MS0 run on Li₂CdPbO₄ (lithium cadmium lead oxide) (Imma), Imma ordering, 46% unlike pairs (remark: doubtful: it includes the strain energy of another functional's geometry) finished: ΔE vs. P2/m order = 8.678 meV per atom
TASK run on rutile niobium(IV) oxide (P4₂/mnm) finished: mean density of states in a window of roughly ±0.2 eV centred on E_F = 0.434 states/eV per atom
DFT (r2SCAN) run on LuAgSi (lutetium silver silicide) (P-62m) finished: mean density of states in a window of roughly ±0.2 eV centred on E_F = 0.127 states/eV per atom
rev-vdW-DF2 run on HfPt2S2Se4 (P3m1) finished: volume per atom = 21.6 A^3/atom
HSE12 run on intermetallic Y₂AuPd₃ (P4mm) (remark: without LO-TO splitting) finished: highest optical phonon frequency at Γ = 168 cm⁻¹
DFT-PBEsol run on double perovskite Cs₂NaYBr₆, -0.8% (001) biaxial strain finished: ⟨ε_∞⟩ = 3.209, n_avg (long-wavelength limit, mean over directions) = 1.792, linear birefringence (e-ray index minus o-ray index) = -0.001
M05-2X run on MgPbZn₂Se₄ (magnesium lead zinc selenide) (I-42m) finished: calculated E_g^dir = 4.740 eV
DFT-PBEsol run on intermetallic Rh₂Pt₂Cu₃ (C2/m) finished: θ_D^el = 343.1 K
PET-OMat-S+D3(BJ) (machine-learned potential) run on Mg₃Zn₃Se₅Te (P3m1) finished: formation energy = -0.87 eV per atom
DFT (r2SCAN) run on RbPtO6I (P312) finished: volume per atom = 16.6 A^3/atom
DFT (r2SCAN) run on diruthenium trisilicide (Ru₂Si₃) (P-3m1) finished: volume per atom = 14.0 A^3/atom; vs measured: Ru2Si3 (P-4c2): volume = 13.47 Å³/atom (diffraction)
DFT-PBEsol run on Mn₄HgGaC₂ (manganese mercury gallium carbide) (P-6m2) finished: formation energy = -0.12 eV per atom
DFT (r2SCAN) run on Ti3Ga4 (Immm), -1% uniaxial strain along [100] finished: lattice constant a = 3.040 Å, unit-cell parameter b = 4.090 Å, unit-cell edge length c = 17.64 Å, ρ_calc = 6.399 g cm⁻³, nearest-neighbor distance averaged over all atoms = 2.560 Å, shortest Ga–X distance (X in the first shell) = 2.410 Å
evGW@r2SCAN run on Na₃Ag₃Sb₂ (sodium silver antimonide) (R-3m) finished: calculated E_g^dir = 0.981 eV, median optical transition energy = 2.480 eV
DFT (r2SCAN) run on intermetallic TiAg₂Al₅ (I4/mmm) finished: ρ_calc = 5.173 g cm⁻³, nearest-neighbor distance averaged over all atoms = 2.755 Å, lattice constant a = 3.934 Å, unit-cell edge length c = 16.53 Å, average distance from the Ag site to its 12 nearest neighbors = 2.861 Å
r2SCAN+SOC run on intermetallic La₃Au₂ (P4/mbm) finished: volume per atom = 29.1 A^3/atom
hybrid DFT (HSE06) run on Mn₂Ga₂S₅ (manganese gallium sulfide) (P-3m1), ferromagnetic (11-20) planes stacked antiferromagnetically finished: maximum local spin moment = 4.487 μB
DFT (LDA) run on SrMoS₃ (strontium molybdenum sulfide) (Pm-3m), pressure: 3 GPa finished: volume per atom = 20.0 A^3/atom
hybrid DFT (HSE06) run on Rb₂NaCrI₆ (rubidium sodium chromium iodide) (P-3m1) finished: formation energy = -1.27 eV per atom
r2SCAN+SOC run on intermetallic BaLa₂Hg₄ (Immm) finished: mean density of states in a window of roughly ±0.2 eV centred on E_F = 0.870 states/eV per atom
rev-vdW-DF2 run on SnS (Pmn21) finished: formation energy = -0.56 eV per atom; vs measured: SnS (Pnma): formation enthalpy = -24.3 kcal/mol (298 K)
DFT (r2SCAN) run on Al₄P₃Sb (P-4m2), in the Al₄As₃Sb lattice (remark: doubtful) finished: hole eff. mass (directional harmonic avg.) = 0.372 m0
GW (G₀W₀@PBE) run on hexagonal disodium carbonate, -0.5% (0001) biaxial strain finished: calculated E_g^dir = 5.959 eV
DFT (r2SCAN) run on Hf3C2 (P-3m1) finished: single-crystal elastic constant C33 = 293.4 GPa, single-crystal elastic constant C44 = 17.28 GPa, Poisson's ratio (Hill) = 0.364
hybrid DFT (HSE06) run on TiNbSn₂As₂ (titanium niobium tin arsenide) (P4mm) finished: formation energy = -0.24 eV per atom
MACE-MPA-0 (machine-learned potential) run on Ba₂Lu₂O₅ (barium lutetium oxide) (Ima2) finished: K_0 = 94 GPa
DFT (r2SCAN) run on intermetallic VZnCd₂Sn₃ (C2/m) (remark: not the ground state; doubtful) finished: formation energy = 0.23 eV per atom
r2SCAN+SOC run on Mg4Sn3 (Immm), at 1.5 GPa finished: mean density of states in a window of roughly ±0.2 eV centred on E_F = 0.362 states/eV per atom
DFT-PBEsol run on Hg₂Zn₅S₇ (mercury zinc sulfide) (I-4m2) finished: K_0 = 73 GPa
PBEsol+U run on anatase titanium(IV) oxide (I4₁/amd), -2% (001) biaxial strain finished: calculated E_g^dir = 2.868 eV; vs measured: unstrained TiO2 (anatase, I41/amd): smallest direct gap = 3.5 eV
DFT (LDA) run on C6GeSi5 (P3m1) finished: mean density of states in a window of roughly ±0.4 eV centred on E_F = 0.129 states/eV per atom
M08-SO run on HfZr₃S₄Se₄ (P3m1) finished: calculated energy band gap = 3.46 eV